DFT results

According to DFT (PBEsol), Sn2ZrTiO6 in I4mm has a direction-averaged hole mass m_h (harmonic mean) of 0.468 m0 and a maximum zone-centre vibrational frequency of the computational cell of 808.1 1/cm.
According to DFT (PBE), cubic lutetium dihydride has a volume per atom of 10.5 Å³/atom. Experimentally, LuH2 (Fm-3m) has a volume of 10.62 Å³/atom (diffraction).